Computed values

formula & space group & theory & formation enthalpy [eV/atom] & expt. \\
\hline
Mg$_7$Cd$_{16}$ZnSe$_{16}$S$_8$ & #6 & HSEsol & -0.96 & - \\
InSb & - & PBEsol & -0.08 & formation enthalpy = -30.5 kJ/mol \\
Ni$_{16}$Ti$_7$SbO$_{32}$ & #215 & HSE06 & -2.11 & - \\
TiMoN2 & P63/mmc & r2SCAN & -1.04 & - \\
Ti8C2N3 & C2/m & r2SCAN & -1.32 & - \\
Co2Al5 & P63/mmc & revTPSS & -0.43 & formation enthalpy = -290 kJ/mol (experimental value quoted from de Boer et al.) \\
Sc$_2$V$_2$O$_7$ & #12 & r2SCAN+U & -3.13 & - \\
VSb$_7$As$_{24}$Te$_{48}$ & #8 & r2SCAN+rVV10 & -0.03 & - \\
RhZn15Sn16Sb32 & P-4 & HSEsol & -0.08 & - \\
NaPd3O4 & Pm-3n & r2SCAN & -0.91 & - \\
LaZn$_3$As$_3$ & #62 & r2SCAN & -0.72 & - \\
Pd3PtS4 & P42/m & r2SCAN & -0.48 & - \\